intermetallic TiMoCo₆ [P4/mmm] (on the lattice of TiMoRu6) was studied in PBEsol+SOC (remark: doubtful), where its net magnetization equals 0.46 μB/atom.
intermetallic PtFe₂ [Fm3̄m] was studied in r²SCAN, where its net magnetization equals 2.36 μB/atom.
nickelous oxide [Cmcm] was studied in SCAN+rVV10, where its net magnetization equals 0.00 μB/atom.
Within HISS, intermetallic Ti₂Cd [P6₃/mmc] (remark: doubtful: the run may have ended in a false, metastable or unconverged electronic or spin state) is found to have a net magnetization of 0.75 μB/atom.
intermetallic VNiIrPt [Pmmm] was studied in HSE, where its net magnetization equals 0.55 μB/atom.
Within r²SCAN, CaMn2Sn2 [I4/mmm] (on the lattice of BaMn2Sn2) is found to have a net magnetization of 0.00 μB/atom.
Within r2SCAN+rVV10, V2PtS2Se4 [P3m1] is found to have a net magnetization of 0.24 μB/atom.
Within vdW-DF-C09, CdRhF₆ (cadmium rhodium fluoride) [R3̄] is found to have a net magnetization of 0.12 μB/atom.
Within PBEsol+SOC, A15 elemental iron (+2.4% biaxial strain in the (001) plane, other dimensions held) (remark: doubtful: the result may owe much to the strain of another method's geometry) is found to have a net magnetization of 2.49 μB/atom. Experiment gives unstrained Fe (Im-3m) a saturation moment per atom of 2.22 μB (bulk).
Within r²SCAN, iron monoaluminide [Cmcm] is found to have a net magnetization of 1.06 μB/atom.
intermetallic Fe₇Pd [R3̄m] was studied in HISS, where its net magnetization equals 2.72 μB/atom.
M'-type gadolinium orthotantalate was studied in r2SCANh, where its net magnetization equals 1.17 μB/atom. Experimentally, GdTaO4 (C2/c) has a saturation moment per atom of 1.147 μB (powder, saturating magnetisation at 2 K and 9 T).
intermetallic W₂Cr₃Fe [Amm2] was studied in r2SCAN+rVV10, where its net magnetization equals 0.44 μB/atom.
Within HISS, inverse Heusler Fe2CoSi [F-43m] (+0.75% biaxial strain in the (001) plane) (remark: doubtful: the run may have ended in a false, metastable or unconverged electronic or spin state) is found to have a net magnetization of 1.75 μB/atom. When unstrained Fe2CoSi (F-43m) is measured, the saturation moment per atom is 1.22 μB (polycrystal, 5 K, SQUID magnetometry at 5 T).
Ga₃Ni₃Co₃ZrHf₂ [Imm2] was studied in AM05, where its net magnetization equals 0.00 μB/atom.
TaMo2CrN2 [P4mm] was studied in HSE (remark: doubtful), where its net magnetization equals 0.33 μB/atom.
intermetallic CoNiAgIr [Pmm2] was studied in PBEsol+SOC, where its net magnetization equals 0.69 μB/atom.
Within MS0, intermetallic Co₃PtMn₄ [Im3̄m] is found to have a net magnetization of 2.15 μB/atom.
Within DFT-LDA, BaIrF6 [R-3m] (+1.5% biaxial strain in the (11-20) plane, other dimensions held) is found to have a net magnetization of 0.12 μB/atom.
Within DFT-LDA, CrSeTe [P3m1] is found to have a net magnetization of 0.78 μB/atom.
Within AM05, TaCrSrBaO₆ [F4̄3m] (at 2 GPa) (remark: not the ground state) is found to have a net magnetization of 0.30 μB/atom.
Within GGA-PBEsol, intermetallic CoPt [Pmma] is found to have a net magnetization of 1.16 μB/atom. In experiments on CoPt (L1_0, P4/mmm), the saturation moment per atom is 0.95 μB (sample only partially ordered, neutron diffraction).
AlB2-type manganese diboride (+1.5% uniaxial strain along [1-100], other dimensions held) was studied in HSE, where its net magnetization equals 0.00 μB/atom. As measured, unstrained MnB2 (P6/mmm) has a saturation moment per atom of 0.19 μB (per Mn atom, corrected for Mn3B4 impurity).
Within r²SCAN, intermetallic Mo₃Co₂Ni [P6̄m2] is found to have a net magnetization of 0.33 μB/atom.